Computed values

At the r²SCAN level, Nb3Ni2 (I4/mmm) shows a volume of 15.1 Å3/atom. At the r²SCAN level, LaSr2Y (P4mm) shows a volume of 44.9 Å3/atom. According to r²SCAN, Zr7Ru3 (P63mc) has a volume of 20.6 Å3/atom. According to r²SCAN, CoGa2Ti2 (I41/amd) has a volume of 15.1 Å3/atom. At the r²SCAN level, Ag2Ca4Pd3 (C2/m) shows a volume of 22.8 Å3/atom. According to r²SCAN, Ba8Ag2As (Cm) has a volume of 49.3 Å3/atom. According to r²SCAN, In5Ti3 (P21/m) has a volume of 20.4 Å3/atom. Measurements on AgSr (Pnma) find a volume of 31.64 Å³/atom (diffraction). According to r²SCAN, AgSr (Pnma) has a volume of 31.6 Å3/atom.